Calculated properties

SnTaNbO₆ (Cm), (001) biaxial strain, ε = -1% | HSE06 (remark: without LO-TO splitting) | highest zone-center phonon frequency: 901 cm⁻¹
Sc3CuZn3Si2 (P-62m) | PET-MAD-S 1.6 (machine-learned potential) | shear modulus (Hill average): 65.45 GPa | Young's modulus (Hill average): 158.6 GPa | elastic constant C11: 161.4 GPa | elastic constant C12: 35.76 GPa | elastic constant C13: 67.69 GPa | elastic constant C33: 162.5 GPa
ScW₂Al₄ (I4/mmm) | PBEsol | formation energy: -0.26 eV per atom
SrMgZn₂Ge₂ (P3̄m1), ε_biax = -2.4% in the (0001) plane, all other strains zero | PBEsol (remark: without LO-TO splitting) | highest zone-center phonon frequency: 249 cm⁻¹
Cs₃AuCl₂ (I4/mmm) | HSE06 | calculated smallest direct gap: 3.225 eV
Cd5SSeTe3 (R3m), -1.6% uniaxial strain along [0001] | PET-OMAD-S (machine-learned potential) (remark: without LO-TO splitting) | highest zone-center phonon frequency: 271 cm⁻¹
Fe₃Si (Fm3̄m), [110] axis strained uniaxially by -3.6% | r²SCAN+SOC | net magnetic moment: 1.70 μB per atom [observed: unstrained Fe3Si (Fm-3m): saturation moment per atom = 1.2 μB (saturation magnetization)]
K2NiF4-type Sr₂MnO₄ | LDA (remark: not the ground state) | net magnetic moment: 0.43 μB per atom
Hf2Ni2AlSb (I-42d) | PBEsol+U (remark: doubtful: the gap is so narrow that the bands may be crossed or inverted) | calculated band gap: 0.09 eV
Cu₃PS₄ (P4̄3m) | HSE06 | calculated smallest direct gap: 1.504 eV | shear modulus (Hill average): 31.72 GPa | Young's modulus (Hill average): 83.61 GPa | elastic constant C11: 104.9 GPa | elastic constant C12: 62.37 GPa | elastic constant C44: 41.45 GPa
ZnPSe (Pmn2₁) | PBEsol | formation energy: -0.11 eV per atom
MgHgZn₃Se₅ (R3m), same cell size and shape as MgHgZn₃S₅ | PBEsol (remark: without LO-TO splitting) | highest zone-center phonon frequency: 384 cm⁻¹
Ba₂SrP₂O₆ (C2/m), same cell size and shape as Ba₂SrB₂O₆ | HSE06 | calculated band gap: 0.87 eV
Ga2GeTe4 (C2/m) | MACE-MPA-0 (machine-learned potential) | formation energy: -0.22 eV per atom
WTiAl₁₀ (P312) | HISS | density of states within about 0.4 eV of the Fermi level: 0.364 states/eV per atom
Y2SbO2 (I4/mmm) | r2SCAN | volume: 19.6 Å³ per atom